MnCo2Al3 in P-3m1 was studied in r2SCAN, where its volume equals 12.3 Å³/atom.

Pd5CdS in P4/mmm was studied in r2SCAN, where its calculated band gap equals 0.00 eV.

NbMgO3 in R3c was studied in r2SCAN, where its shear modulus equals 86 GPa and its Young's modulus equals 222 GPa.

layered α-lithium metaaluminate (temperature: 300, grain: 20) was studied in r2SCAN+rVV10, where its lattice thermal conductivity along c at 300 K by the Boltzmann equation in r2SCAN equals 11.46 W/(m K). In experiments on LiAlO2 (P41212), the thermal conductivity is 13.5 W/(m K) (300 K, experimental value quoted from Ortiz et al.).

Cu2SiO3 (100) in Cmc21 was studied in r2SCAN, where its ionization potential equals 4.90 eV.

Within r2SCAN, CaLiO in P4/nmm is found to have a width of the clear window above the lowest plasmon of 0.51 eV, a width of the hyperbolic range of photon energy of 1.50 eV, a chroma C* of 29, a lightness L* of 47, a redness a* of 29 and a yellowness b* of 5.

Within HSE06, AlGeO3 in P63/mcm is found to have a calculated band gap of 5.03 eV.

Within r2SCAN+U, CuAc2O4 in I4/mmm is found to have a largest atomic moment of 0.60 μB, a magnetisation of 0.00 T and a lead of parallel spins over the best other order of -180 meV per magnetic atom.

Within DD-RSH-CAM with spin-orbit coupling, ordered BeTe0.5Se0.5 in Pna21 is found to have a calculated band gap of 3.50 eV.

W2V2O11 in P-1 was studied in r2SCAN, where its volume equals 13.0 Å³/atom.

In5YN6 in P31m was studied in r2SCAN, where its volume equals 16.0 Å³/atom.

Within r2SCAN, MoTa2Si6 in C222 is found to have a magnetic moment of 0.00 μB/atom.

AlSi2C4P in I-42m was studied in r2SCAN, where its electronic permittivity by r2SCAN equals 6.77.

NbSc3N4 in P63/mmc was studied in r2SCAN, where its density equals 5.34 g/cm³, its cohesive energy equals 6.73 eV/atom and its states at Fermi level equals 0.047 per eV per atom.

Al3Cs3OSe4S (100) in P-1 was studied in r2SCAN, where its surface energy equals 0.10 J/m2.

Within r2SCANh, AgHg4Br5 in Imm2 is found to have a volume of 30.1 Å³/atom.

CsAgSe in Cmcm was studied in r2SCAN+rVV10, where its formation energy equals -0.80 eV/atom.

CoAlO3 in R3c (temperature: 300, grain: 20) was studied in r2SCAN, where its lattice thermal conductivity along c at 300 K by the Boltzmann equation in r2SCAN equals 68.44 W/(m K).

TaSc4N5 in Immm was studied in the bands' velocities (r2SCAN, with PBEsol's spin-orbit correction), where its plasma energy in r2SCAN, with any correction for spin-orbit coupling equals 4.48 eV.

CdCaS2 in R-3m was studied in HSE06, where its calculated least direct gap equals 3.66 eV.

Within a learned potential, on a structure that the potential relaxed and DFT didn't, Sn2ZnCl6 in C2/c is found to have a volume by a learned potential, on a structure that it relaxed and DFT didn't of 26.66 Å³ per atom, a formation energy by a learned potential, on a structure that it relaxed and DFT didn't of -1.242 eV per atom and an energy above rivals by a learned potential, on a structure that it relaxed and DFT didn't of 15 meV per atom.

Within r2SCAN, Mo3Ca2O8 (10-12) in P63mc (remark: may be polar) is found to have a surface energy of 1.25 J/m2.

Within r2SCAN, MgAgNa3TeO6 in C2 is found to have a shear modulus of 39 GPa and a Young's modulus of 103 GPa.

Within r2SCAN+rVV10, ordered Sb2Se2.5S0.5 (11-20) in R3m is found to have a surface energy of 0.44 J/m2.